K2SrCu(NO2)6 (Fmmm): calculated and measured properties

Volume. In the lab it is 13.56 Å³/atom (diffraction). Calculations give 13.36 Å³/atom with DFT-r2SCAN and 13.41 Å³/atom with r2SCAN+U.